compound & space group & method & result & experimental value \\
\hline
MgTiNi2H6 & Amm2 & r2SCAN meta-GGA & volume 7 Å³ per atom & - \\
SrPd$_{2}$P$_{2}$ & I4/mmm, #139 & r2SCAN meta-GGA & magnetic moment 0.0 μB per atom & - \\
BeCoF$_{6}$ & R$\bar{3}$, #148 & r2SCAN+U & density 4.05 g/cm³; energy above competing phases 122 meV/atom & - \\
MnSiF$_{6}$ & R$\bar{3}$, #148 & r2SCAN+rVV10 & largest atomic moment 4.27 μB; magnetisation 0.00 T; lead of parallel spins over the best other order -1 meV per magnetic atom & - \\
Tl2SiCl6 & P-3m1 & DD-RSH-CAM with spin-orbit coupling & calculated band gap 4.8 eV & - \\
Li$_{2}$Cu$_{5}$S$_{5}$ & P3m1, #156 & r2SCAN meta-GGA & density 4.30 g/cm³; cohesive energy 3.62 eV/atom; states at Fermi level 0.649 per eV per atom & - \\
As2S3 & R3c & r2SCAN+rVV10 & density 3.17 g/cm³; energy above competing phases 23 meV/atom; cohesive energy 3.22 eV/atom & As2S3 (orpiment, P21/c): density 3.49 g/cm³ (specific gravity); As2S3 (phase not stated): cohesive energy 3.32 eV per atom (heats of formation) \\
SrCaMn$_{2}$O$_{6}$ & P2$_{1}$/m, #11 & r2SCAN+U & magnetic moment 0.0 μB per atom & - \\
MgAl$_{7}$P$_{7}$Te & Pmc2$_{1}$, #26 & r2SCAN meta-GGA & electronic permittivity by r2SCAN 7.22 & - \\
RhO(OH) & Pmn2$_{1}$, #31 & optB86b-vdW & formation energy -1.0 eV per atom & - \\
NbRu & P4/mmm & the RPA on formation and cohesion (on PBEsol's orbitals) & formation energy by the RPA -0.20 eV per atom & - \\
F5 Ru1 Sr1 & #15 & r2SCAN meta-GGA & density 4.04 g/cm³; energy above competing phases 52 meV/atom; cohesive energy 4.64 eV/atom & - \\
BaEu2(BO3)2 & C2 & r2SCAN meta-GGA & calculated band gap 0.1 eV & - \\
LuAuSi & F$\bar{4}$3m, #216 & r2SCAN meta-GGA & magnetic moment 0.0 μB per atom & - \\
β-ZrNiH & Cmcm, #63 & r2SCAN meta-GGA & volume 11 Å³ per atom & volume 11.76 Å³/atom (diffraction) \\
KMn$_{4}$AsSe$_{3}$ & Pm, #6 & r2SCAN meta-GGA & magnetic moment 0.0 μB per atom & - \\